{"compound": "GaS (gallium(II) sulfide)", "space_group": "R-3m, rhombohedral", "system": "+1.5% shear strain between [11-20] and [0001]", "method": "PET-OMat-S+D3(BJ) (machine-learned potential)", "remark": "without LO-TO splitting", "top zone-centre optical mode [cm-1]": 357, "observed": "GaS (3R rhombohedral R-3m): highest zone-centre phonon 362 cm⁻¹ (film, Raman)"}
{"compound": "LaPdAs", "space_group": "F-43m", "method": "DFT-PBEsol", "remark": "without LO-TO splitting", "top zone-centre optical mode [cm-1]": 157}
{"compound": "Cu1 Ni1 Si2 Zr1", "space_group": "I-4m2, tetragonal", "system": "-1.2% uniaxial strain along [100]", "method": "DFT-PBEsol", "remark": "without LO-TO splitting", "top zone-centre optical mode [cm-1]": 514}
{"compound": "hexagonal-diamond germanium", "space_group": "P63/mmc, hexagonal", "method": "DFT-PBEsol", "remark": "without LO-TO splitting", "top zone-centre optical mode [cm-1]": 288, "observed": "highest zone-centre phonon 299 cm⁻¹ (4-layer polytype, powder, Raman)"}
{"compound": "F2 Fe2 O1 S2 Sr2", "space_group": "I4/mmm, tetragonal", "method": "HSE12", "remark": "without LO-TO splitting", "top zone-centre optical mode [cm-1]": 496}
{"compound": "rock salt scandium monoselenide", "system": "+1.5% biaxial strain in the (110) plane, other dimensions held", "method": "SevenNet-l3i5 (machine-learned potential)", "remark": "without LO-TO splitting", "top zone-centre optical mode [cm-1]": 220}
{"compound": "C1 Cl2 Lu2", "space_group": "R-3m, rhombohedral", "system": "at 1.5 GPa", "method": "HSE06+D3(BJ)", "remark": "without LO-TO splitting", "top zone-centre optical mode [cm-1]": 578}
{"compound": "SiC2N4", "space_group": "Pn-3m", "system": "at 3 GPa", "method": "DFT-r2SCAN", "remark": "without LO-TO splitting", "top zone-centre optical mode [cm-1]": 2515}